Simulation summary

We ran r2SCAN meta-GGA on monoclinic CdAl$_4$As$_4$S in Cm, No. 8 and found that its density is 3.96 g/cm³, its energy above competing phases is -8 meV/atom and its cohesive energy is 3.66 eV/atom.
When cubic Pd$_7$Ga in Fm-3m, No. 225 is calculated with r2SCAN meta-GGA, the density is 11.46 g/cm³, the energy above competing phases is 25 meV/atom, the cohesive energy is 4.18 eV/atom and the states at Fermi level is 1.35 per eV per atom.
We ran r2SCAN meta-GGA on the (10-1) surface of La2NiOsO6 in P21/c and found that its surface energy is 1.33 J/m².
We ran r2SCAN+U, with HSE06's ε∞ on monoclinic FeV$_2$O$_6$ in C2/c, No. 15 and found that its highest vibration at Γ, with the longitudinal shift is 1011 cm⁻¹ and its static birefringence is 0.589.
We ran HSE06 hybrid DFT on orthorhombic Ca$_2$InSbN$_4$ in Pmn2$_1$, No. 31 and found that its formation energy is -0.33 eV per atom.
When hexagonal Ti$_4$GaSn in P-6m2, No. 187 is calculated with r2SCAN meta-GGA, the volume is 17.2 Å³ per atom.
We ran r2SCAN+rVV10 on the (001) surface of Bi2OSe2 in P4/nmm and found that its ionization potential is 5.36 eV.
We ran Meep, on r2SCAN with the gap of HSE06 on kusachiite (Bi$_2$CuO$_4$) and found that its wire-grid extinction ratio at 365 nm is 4.1 dB and its wire-grid transmittance at 365 nm is 88 %.
When a (100) slab of cubic TaV$_3$ in Fm-3m, No. 225 is calculated with GGA-PBEsol, the surface energy is 2.71 J/m².
We ran Boltzmann equation in the hybrid HSE06, with Ga's mass set to 27 on GaSiO3 in P-31m (temperature: 300, mass of: Ga, mass: 27.0) and found that its mean lattice thermal conductivity at 300 K by the Boltzmann equation in HSE06, with one element's mass changed is 66.23 W/(m K), its lattice thermal conductivity in its best direction at 300 K by the Boltzmann equation in HSE06, with one element's mass changed is 81.57 W/(m K), its lattice thermal conductivity in its worst direction at 300 K by the Boltzmann equation in HSE06, with one element's mass changed is 35.56 W/(m K), its ratio of the best direction's lattice thermal conductivity to the worst's at 300 K by the Boltzmann equation in HSE06, with one element's mass changed is 2.29, its mean lattice thermal conductivity with one isotope of each element at 300 K by the Boltzmann equation in HSE06, with one element's mass changed is 66.82 W/(m K) and its mean width of the phonons, as a share of their frequency, at 300 K by the Boltzmann equation in HSE06, with one element's mass changed is 0.59 %.
When zircon-type ScVO4 in I41/amd (temperature: 300) is calculated with Boltzmann equation in the hybrid HSE06, the mean lattice thermal conductivity at 300 K by the Boltzmann equation in HSE06 is 3.49 W/(m K), the lattice thermal conductivity in its worst direction at 300 K by the Boltzmann equation in HSE06 is 3.30 W/(m K), the ratio of the best direction's lattice thermal conductivity to the worst's at 300 K by the Boltzmann equation in HSE06 is 1.09, the mean width of the phonons, as a share of their frequency, at 300 K by the Boltzmann equation in HSE06 is 4.53 % and the share of the lattice thermal conductivity that is tunnelling between modes at 300 K by the Boltzmann equation in HSE06 is 22.12 %.
When a (20-3) slab of monoclinic Sc$_2$Zr$_3$N$_4$ in C2/m, No. 12 is calculated with r2SCAN meta-GGA, the work function is 2.68 eV.
We ran r2SCAN meta-GGA on rhombohedral PbNiF$_6$ in R-3, No. 148 and found that its bulk modulus is 32 GPa.
When orthorhombic Pr$_3$Be$_4$Si$_4$ in Immm, No. 71 is calculated with Meep, on r2SCAN, the contrast of the mask's dense lines is 92.3 % and the mask's difference in best focus between two pitches is 9.9 nm.
When orthorhombic SrMgSi in Pnma, No. 62 is calculated with G0W0 with spin-orbit coupling, the calculated band gap is 0.45 eV.
When β-Li2TiO3 in C2/c is calculated with Meep, on r2SCAN with the gap of HSE06, the efficiency of a flat lens's zone at 633 nm is 31.3 %.
We ran r2SCAN+rVV10 on the (010) surface of Ca3ZnAl in Cmcm (remark: perhaps lowered by a distortion) and found that its surface energy is 0.61 J/m².
We ran derived from AMSET without the carriers' screening of phonons (r2SCAN's bands fitted to HSE06's, with spin-orbit coupling), and from the phonons' Boltzmann equation (r2SCAN) on Sr2SeS in R-3m and found that its peak figure of merit with holes at 600 K for the lattice scaled from 300 K is 0.053.
When orthorhombic La$_3$Ni$_2$In$_7$ in Cmmm, No. 65 is calculated with r2SCAN meta-GGA, the net magnetic moment is 0.00 μB per atom.
We ran r2SCAN, quasi-harmonic to first order on zircon-type PrVO$_4$ and found that its mean linear thermal expansion at 300 K by r2SCAN is 3.4 10⁻⁶/K, its mean linear thermal expansion from 300 to 1000 K by r2SCAN is 4.2 10⁻⁶/K, its mean Grüneisen parameter at 300 K by r2SCAN is 0.57 and its thermal pressure coefficient at 300 K by r2SCAN is 1.19 MPa/K.
We ran PBEsol, from the optical spectrum on orthorhombic Ag$_3$TeSe$_4$ in Cmmm, No. 65 (wavelength: 633, thickness: 10) and found that its plasma energy of the free electrons is 4.78 eV.
When orthorhombic NaAgPdSe$_2$ in Cmc2$_1$, No. 36 is calculated with HSE06 hybrid DFT, the calculated least direct gap is 1.39 eV.
When rhombohedral Cd$_2$MnSnO$_6$ in R3, No. 146 is calculated with r2SCAN meta-GGA, the density is 6.79 g/cm³, the energy above competing phases is 31 meV/atom and the cohesive energy is 4.25 eV/atom.
When monoclinic Zr$_5$NbC$_6$ in C2/m, No. 12 is calculated with r2SCAN meta-GGA, the London penetration depth without defects is 53 nm, the coherence length without defects in r2SCAN, with any correction for spin-orbit coupling is 2001 nm, the product of λ and the phonons' mean square energy in r2SCAN, with any correction for spin-orbit coupling is 884 meV² and the logarithmic mean energy of the phonons that couple in r2SCAN, with any correction for spin-orbit coupling is 37.6 meV.
When tetragonal MnAu$_8$ in I4/mmm, No. 139 is calculated with r2SCAN+rVV10, the ratio of the second-greatest to the greatest of the three principal plasma energies is 0.94, the share of sunlight that a flat surface absorbs is 26 %, the transmittance of daylight through a film 10 nm thick is 42 %, the plasmonic quality −ε1/ε2 at 1550 nm is 2.48, the reflectance at 1550 nm is 93 % and the contrast of the reflectance between polarisations at 1550 nm is 1 points.
We ran r2SCAN+rVV10 on K2BeF4 in Pnma and found that its bulk modulus is 39 GPa.
We ran r2SCAN meta-GGA on orthorhombic Hf$_2$ZrZnN in Cmcm, No. 63 and found that its formation energy is -0.99 eV per atom.
When the (001) surface of MnPd6Zn5 in Cmmm is calculated with r2SCAN meta-GGA, the surface energy is 1.67 J/m².
When orthorhombic MgSiN$_2$ is calculated with r2SCAN+rVV10, the shear modulus is 113 GPa and the Young's modulus is 283 GPa. In experiments on it, the shear modulus is 113 GPa (powder) and the Young's modulus is 281 GPa (ceramic).
When Zr3PdC in Cmcm is calculated with HSE06 hybrid DFT, the net magnetic moment is 0.00 μB per atom.
When a (20-1) slab of monoclinic Sr$_2$Au$_3$Bi in P2$_1$/m, No. 11 is calculated with GGA-PBEsol, the surface energy is 0.73 J/m².
We ran r2SCAN meta-GGA on monoclinic Rb$_2$Cu$_2$SnTe$_4$ in C2/c, No. 15 and found that its formation energy is -0.57 eV per atom.